DFT results

With vdW-DF3-opt1, we obtain for Hg8S6TeSe in No. 6 a cell volume per atom of 27.4 A^3/atom.
Calculations on RuPSe in No. 14 with r2SCAN yield a cell volume per atom of 16.4 A^3/atom.
Calculations on HfTiTa4 in F-43m with BEEF-vdW yield a cell volume per atom of 19.7 A^3/atom.
In experiments on Pd2Si (P-62m), the volume is 13.94 Å³/atom (diffraction). With optB88-vdW, we obtain for Pd2Si in No. 71 a cell volume per atom of 14.5 A^3/atom.